Calculated properties

| Compound | Space group | System | Functional | Remark | Result | experiment |
|---|---|---|---|---|---|---|
| AgIn5Te8 | P-42m | temperature: 300 | Boltzmann equation in the hybrid HSE06 | - | mean lattice thermal conductivity at 300 K by the Boltzmann equation in HSE06 2.07 W/(m K); lattice thermal conductivity in its worst direction at 300 K by the Boltzmann equation in HSE06 1.28 W/(m K); ratio of the best direction's lattice thermal conductivity to the worst's at 300 K by the Boltzmann equation in HSE06 1.93; mean width of the phonons, as a share of their frequency, at 300 K by the Boltzmann equation in HSE06 1.54 %; share of the lattice thermal conductivity that is tunnelling between modes at 300 K by the Boltzmann equation in HSE06 3.84 % | thermal conductivity = 1.08 W/(m K) (polycrystal, 295 K, laser flash) |
| Tm2Zn17 | R-3m | (01-11) surface | r²SCAN | - | surface energy 1.25 J/m2 | - |
| Cd2Mn3O8 | C2/m | - | r²SCAN | - | volume 11.2 Å³/atom | volume = 11.22 Å³/atom (diffraction) |
| monoclinic ZnBe₂Te₃ | Cc | - | r²SCAN+rVV10 | - | volume 24.2 Å³/atom | - |
| cubic Hf₃Al₃C | Fd-3m | (311) face | r²SCAN | - | surface energy 1.98 J/m2 | - |
| HfNbCu | P4/nmm | - | the Boltzmann equation for a metal (on r²SCAN's electron-phonon coupling, with PBEsol's spin-orbit correction) | - | mean free path of electrons at 300 K in r2SCAN, with any correction for spin-orbit coupling 3.6 nm; phonon-limited resistivity at 300 K in r2SCAN, with any correction for spin-orbit coupling 27.51 μΩ cm; resistivity at 300 K of a square wire 8 nm wide in r2SCAN, with any correction for spin-orbit coupling 28.3 μΩ cm; Drude lifetime of the electrons at 300 K in r2SCAN, with any correction for spin-orbit coupling 6.7 fs; ratio of the highest to the lowest resistivity by direction 2.72; phonon-limited resistivity at 300 K along the best direction 21.72 μΩ cm | - |
| tetragonal KNa₈Tl₄ | I4/mmm | - | r²SCAN | - | density 4.12 g/cm³; energy above competing phases 21 meV/atom; cohesive energy 1.48 eV/atom; states at Fermi level 0.37 per eV per atom | - |
| orthorhombic La₂Fe₂Te₅ | Cmc2₁ | - | r²SCAN+DMFT at 600 K with no U on the anions | with a gap that is probably too wide | photon energy at which an insulator's absorption reaches 5 per μm by DMFT 1.2 eV; solar absorptance of an insulator's 200 nm film by DMFT 75 %; absorption coefficient at 633 nm by DMFT 13.5 per μm; reflectance at 633 nm by DMFT 34 % | - |
| wolframite-type MnMoO₄ | - | - | a symmetry test for piezoelectricity | - | largest harvesting figure e31,f²/ε 0.0 GPa; hydrostatic piezoelectric coefficient 0.0 pC/N; largest piezoelectric shear coefficient 0.0 pC/N; largest coupling of a shear thickness vibration 0.0 % | - |
| cubic SrSm₂O₄ | Fd-3m | - | HSE06 | 4f levels left out | computed band gap 5.05 eV | - |
| cubic Zr₄Co₂N | Fd-3m | - | r²SCAN | - | largest atomic moment 1.32 μB; magnetisation 0.00 T; size of the spin polarisation at Fermi level 0.00 %; lead of parallel spins over the best other order -48 meV per magnetic atom | - |
| K2Nb5O9 | P4/mmm | - | r²SCAN | - | volume 12.9 Å³/atom | - |
| monoclinic GaNbO₄ | C2/m | - | r²SCAN | - | density 5.04 g/cm³; energy above competing phases -11 meV/atom; cohesive energy 6.00 eV/atom | - |
| orthorhombic SrSi₆N₈ | Imm2 | - | r²SCAN | - | lattice thermal conductivity in its best direction at 300 K by the Boltzmann equation in r2SCAN 17.22 W/(m K) | - |
| tetragonal Cs₄O | I4₁/amd | (312) face | r²SCAN+rVV10 | - | work function 1.78 eV | - |
| wurtzite LiCl | - | - | r²SCAN | - | density 1.72 g/cm³; energy above competing phases -2016 meV/atom; cohesive energy 3.51 eV/atom | LiCl (Fm-3m): density = 2.07 g/cm³ (theoretical density); LiCl (NaCl type, Fm-3m): cohesive energy = 3.58 eV per atom |
| CdI2-type GeTe₂ | - | - | r²SCAN+rVV10 | - | density 6.40 g/cm³; energy above competing phases 128 meV/atom; cohesive energy 2.94 eV/atom; states at Fermi level 0.61 per eV per atom | - |
| monoclinic Ta₂Cr₂C₃ | C2/m | (201) face, spin polarization neglected | PBEsol | - | work function 4.07 eV | - |
| tetragonal ZnInAlTe₄ | I-4 | - | r²SCAN | - | volume 32.9 Å³/atom | - |
| MgTaB4 | P6/mmm | - | PBEsol | - | volume 9.3 Å³/atom | - |
| monoclinic FeIr₅ | C2/m | - | r²SCAN | - | shear modulus 189 GPa; Young's modulus 476 GPa | - |
| tetragonal Ga₄SnSb₂Se | I-42m | - | r²SCAN | - | shear modulus 31 GPa; Young's modulus 77 GPa | - |
| cubic Pa₃Te | Pm-3m | at: R | r²SCAN, harmonic | - | lowest optical phonon at Γ (negative if imaginary) by r2SCAN 112 cm⁻¹; highest phonon at Γ without the LO shift by r2SCAN 167 cm⁻¹; lowest phonon among the waves that double the cell (negative if imaginary) by r2SCAN -31 cm⁻¹; most imaginary phonon (negative, or 0 if there is none) by r2SCAN -31 cm⁻¹; top of the phonon spectrum by r2SCAN 174 cm⁻¹; lowest phonon at R (negative if imaginary) by r2SCAN -31 cm⁻¹ | - |
| tetragonal AgCd₂InSe₄ | I-42m | - | r²SCAN | - | electronic permittivity by r2SCAN 7.33 | - |
| Ca3Ga2P4 | C2/c | - | HSE06 | - | computed least direct gap 1.76 eV | - |
| orthorhombic Y₄RhGa₃ | Pmm2 | - | r²SCAN | - | volume 23.2 Å³/atom | - |
| monoclinic SrMgCl₄ | P2/c | - | r²SCAN | - | shear modulus 16 GPa; Young's modulus 41 GPa | - |
| monoclinic AgMgGaTe₃ | Cc | - | HSE06 | - | computed band gap 1.57 eV | - |
| triclinic Fe₅(PO₄)₄ | P-1 | - | r²SCAN | - | volume 12.1 Å³/atom | - |
| rhombohedral Sr₆CdZr(BO₃)₆ | R-3 | - | r²SCAN | - | density 4.45 g/cm³; energy above competing phases 0 meV/atom; cohesive energy 6.30 eV/atom | - |
| CdRh2S4 | Fd-3m | - | HSE06 | - | computed band gap 1.94 eV | - |
| triclinic La₂B₄O₉ | P-1 | - | r²SCAN+rVV10 | - | net magnetic moment 0.00 μB/atom | - |